DFT results

crystal	symmetry	measured	functional	volume [Å³/atom]
PbVO5SeF	Pbca	volume 14.46 Å³/atom (293 K, diffraction)	revPBE	16.8